First-principles data

Q: What does r2SCAN+rVV10 give for Sc3RuC4(101) (space group Immm, #71)?
A: The surface energy is 2.39 J/m2.

Task: estimate the vdW-DF-cx result for alpha-FeGa2S4.
Answer: cell volume per atom 18.5 Å3/atom
When FeGa2S4 (P-3m1) is measured, the volume is 19.91 Å³/atom (diffraction).

Task: estimate the HSE06+D3 result for ZnAlAsS (space group R3m, #160).
Answer: E_form -0.75 eV atom⁻¹

Q: What does r2SCANh give for Cd3Zn12RuSe16 (space group I-42m, #121)?
A: The magnetic moment per atom is 0.06 μB per atom.